DFT results

ordered Ge0.25Si0.75O2 in C2, (001) plane strained biaxially by +2%
functional: r2SCAN
maximum distance from Ge to its first-shell neighbors: 1.739 Å

LaLuO7Si2 in C2, strained +6.75% in shear between [100] and [010]
functional: PBEsol
remark: doubtful
direction-averaged hole mass mh (harmonic mean): 1.969 m_e

BGaN2 in P3m1
functional: MACE-MPA-0 (machine-learned potential)
bulk modulus B: 197 GPa

MoN3Zr2 in I4/mmm
functional: PBE
mean atomic volume: 11.6 Å³/atom

CsRbTeI6 in F-43m, +4.5% uniaxial strain along [001]
functional: PBEsol
mean atomic volume: 43.8 Å³/atom

rutile germanium(IV) oxide in P4_2/mnm, pressure: 5 GPa
functional: r2SCAN
mean atomic volume: 9.1 Å³/atom
measured: GeO2 (P42/mnm) at ambient pressure: volume = 9.23 Å³/atom (diffraction)

elemental tin (Sn) in Fm-3m
functional: r2SCAN
remark: doubtful: the k-mesh, or the interpolation on it, may be too coarse
energy difference ΔE with respect to the I4/mmm phase: 23.69 meV/atom

K4NbO6Sb in P3
functional: PBE
E_form: -1.81 eV/atom